crystal & space group & system & observed & method & result \\
\hline
Hf1 Rh3 & Pm3̄m & - & a = 3.916 Å (Cu3Au type) & vdW-DF2 & unit-cell edge length a 4.046 Å \\
rhombohedral CsGeBr3 & R3m & - & - & r2SCAN0 & theoretical electronic band gap 3.0 eV \\
marcasite-type FeSe2 & Pnnm & - & bulk modulus 121.6 GPa (marcasite-type orthorhombic, single crystal, 300 K, single-crystal X-ray microdiffraction in diamond anvil cell) & r2SCAN+rVV10 & B_0 130 GPa \\
chalcopyrite CuGaS2 & I-42d & - & bulk modulus 96 GPa (chalcopyrite) & MS2 & B_0 84 GPa \\
gallium bromide & P2₁/c & - & GaBr3 (phase not stated): formation enthalpy -386.6 kJ/mol (298 K) & HSEsol & formation enthalpy -0.9 eV/atom \\
rock-salt PbSe & Fm-3m & - & volume 28.71 Å³/atom (diffraction) & HSE06 & mean atomic volume 29 Å³/atom \\
potassium enneahydridorhenate & P6̄2m & - & volume 12.30 Å³/atom (diffraction) & BLYP & mean atomic volume 13 Å³/atom \\
C14 Laves phase TaFe₂ & - & - & - & r2SCAN+rVV10 & site-resolved spin magnetic moment of Ta 0.26 Bohr magnetons; site-resolved spin magnetic moment of Fe 2.52 Bohr magnetons \\
Pt2B & P63/mmc & - & - & PET-MAD (a learned potential that was trained on r2SCAN), at its own relaxed structure and not DFT's & formation enthalpy -0.2 eV/atom \\
marcasite-type osmium diphosphide & - & - & formation enthalpy -31.5 kcal/mol (298 K) & PBE+D3 & formation enthalpy -0.6 eV/atom \\
Cs4 Ge1 P4 Se12 & Pca2₁ & on the r2SCAN+rVV10 structure & Cs4 Ge1 P4 Se12 (orthorhombic): band gap 2.0 eV & LC-ωPBE & theoretical electronic band gap 6.8 eV \\
indium mononitride & - & - & C12 104 GPa (298 K); InN (P63mc): C11 225 GPa (film, grazing-incidence inelastic x-ray scattering), C13 108 GPa (film, grazing-incidence inelastic x-ray scattering) & PBEsol & G_iso 54.2 GPa; polycrystalline Young's modulus E 143 GPa; isotropic transverse contraction ratio 0.324; elastic modulus C11 215 GPa; elastic modulus C12 107 GPa; elastic modulus C13 88.9 GPa \\